Simulation summary

HSE06 hybrid DFT run on CaMgAg (I4mm) finished: lowest optical phonon at the zone centre (negative if imaginary) = 113.0 cm⁻¹
PET-OMat-S (machine-learned potential) run on LiYS2 (I41/amd, tetragonal) finished: volume = 21 Å³ per atom
r2SCAN meta-GGA run on SrCa2Zn2 (Cmmm, orthorhombic) finished: energy of formation = -0.2 eV per atom
DFT (PBEsol) run on TiAg2 (P4/nmm, tetragonal) (remark: without LO-TO splitting) finished: top optical phonon = 299 cm⁻¹
PET-MAD-S 1.6+D3(BJ) (machine-learned potential) run on HfRuI6 (P-31m), -0.75% biaxial strain in the (0001) plane finished: volume = 34 Å³ per atom
HSEsol+SOC run on Sc3Zn2Ga (P-3m1, trigonal), ε_biax = -0.8% in the (0001) plane finished: density of states within about 0.2 eV of the Fermi level = 0.496 states/eV per atom, energy relative to the unstrained cell = 1.550 meV/atom, mean in-plane stress, positive in tension = -1.866 GPa
HSE06 hybrid DFT run on NbMo2Pt (Ama2, orthorhombic) finished: density of states within about 0.2 eV of the Fermi level = 0.740 states/eV per atom
DFT (PBEsol) run on CsRbK2Zn2O4 (Amm2, orthorhombic) finished: mean electron mass = 0.56 electron masses
HSE06+D3(BJ) run on HfTiSe2Te2 (P2/m), +2% uniaxial strain along [010], other dimensions held finished: computed band gap = 0.0 eV
PET-OMat-S (machine-learned potential) run on ordered RhSn1.5Ge0.5 (Fmm2, orthorhombic) finished: shear modulus (Hill average) = 40.83 GPa, Young's modulus (Hill average) = 109.2 GPa, Poisson's ratio (Hill average) = 0.337, longitudinal speed of sound in a polycrystal = 4.275 km/s, transverse speed of sound in a polycrystal = 2.118 km/s, elastic Debye temperature = 263.9 K
PET-MAD-S 1.6+D3(BJ) (machine-learned potential) run on Ba2CN2Br2 (C2/m, monoclinic) finished: lowest optical phonon at the zone centre (negative if imaginary) = 59.90 cm⁻¹
HSE03+SOC run on Lu2C (P-3m1) finished: computed band gap = 0.0 eV
r2SCAN meta-GGA run on V2GaC (R3m, rhombohedral) finished: resistivity from phonons at 300 K (in the basal plane) = 14.42 μΩ cm, resistivity from phonons at 300 K (along c) = 67.35 μΩ cm, electron-phonon coupling constant λ = 0.295, electrons' mean free path at 300 K = 6.709 nm
DFT (PBEsol) run on MgLu2IrO6 (R-3, rhombohedral) finished: elastic constant C13 = 79.57 GPa, elastic constant C33 = 118.4 GPa, elastic constant C44 = 45.27 GPa, largest spin moment on one atom = 0.393 μB, Poisson's ratio (Hill average) = 0.312, longitudinal speed of sound in a polycrystal = 4.479 km/s
DFT (PBEsol) run on SbAsN6 (R3, rhombohedral) finished: computed smallest direct gap = 0.806 eV
vdW-DF-C09 run on ordered HgS0.2Se0.8 (I4/mmm, tetragonal) finished: energy of formation = -0.4 eV per atom
DFT (PBEsol) run on PdCoO2 delafossite finished: resistivity at 300 K = 4 μΩ cm [experiment: resistivity = 3.1 μΩ cm (delafossite 3R, in the basal plane, 295 K, four-wire transport on focused-ion-beam-patterned crystal)]
DFT (PBEsol) run on CaAl2Te4 (P4/nbm, tetragonal), ε_biax = -0.5% in the (001) plane (remark: doubtful) finished: static permittivity = 14
DFT (PBEsol) run on AuPd3In2 (Amm2) (remark: without LO-TO splitting) finished: top optical phonon = 185 cm⁻¹
optB88-vdW run on TiSn2S3Se3 (P3m1, trigonal) (remark: doubtful: the gap is so narrow that the bands may be inverted) finished: mean electron mass = 0.54 electron masses
TASK run on ordered GeSe0.5Te0.5 (R3m, rhombohedral) finished: hole mass (harmonic mean over directions) = 0.448 m_e
r2SCAN meta-GGA run on MgB2GeN4 (I-42m, tetragonal), -1.2% [100] uniaxial strain finished: lattice constant c = 8.429 Å, density = 4.301 g/cm³, mean distance to the nearest neighbour = 1.706 Å, shortest distance from Ge to its first shell of neighbours = 1.853 Å, longest distance from Ge to its first shell of neighbours = 1.853 Å, mean transverse strain = 0.374 %
r2SCAN meta-GGA run on Ag2MgI4 (P-42m, tetragonal) finished: density = 4.682 g/cm³, mean distance to the nearest neighbour = 2.781 Å, lattice constant a = 6.527 Å, lattice constant c = 6.225 Å, mean distance from the Mg site to its 4 nearest neighbours = 2.754 Å
DFT (PBEsol) run on KAg3ZrSe4 (P-43m, cubic) finished: volume = 29 Å³ per atom
DFT-LDA run on Cu3AlS4 (I-42m) finished: computed band gap = 0.0 eV
PBEsol+D3(BJ) run on ordered Cd0.75Zn0.25Te (P-43m, cubic) finished: computed smallest direct gap = 0.905 eV
AM05 run on Rh3PtB4 (C222, orthorhombic) (remark: doubtful: it includes the strain energy of another functional's geometry) finished: energy of mixing from PtB and RhB in the I4/mmm structure = 41.37 meV/atom
DFT (PBEsol) run on Sr2SiO4 (P21/m) finished: shear modulus (Hill average) = 26.18 GPa, Young's modulus (Hill average) = 69.36 GPa, Poisson's ratio (Hill average) = 0.325, longitudinal speed of sound in a polycrystal = 4.819 km/s, transverse speed of sound in a polycrystal = 2.454 km/s
DFT (PBEsol) run on RbNbS3 (Amm2, orthorhombic) finished: volume = 23 Å³ per atom
DFT (PBEsol) run on ErPtP (F-43m, cubic) finished: energy of formation = -1.0 eV per atom
HSE06 hybrid DFT run on Na2LaBiTe3S (Pm, monoclinic) finished: hole mass (harmonic mean over directions) = 0.540 m_e
r2SCAN-L run on Ta2NbPd (P4/mmm, tetragonal) finished: density of states within about 0.2 eV of the Fermi level = 0.957 states/eV per atom, mean Fermi velocity = 3.646 10⁵ m/s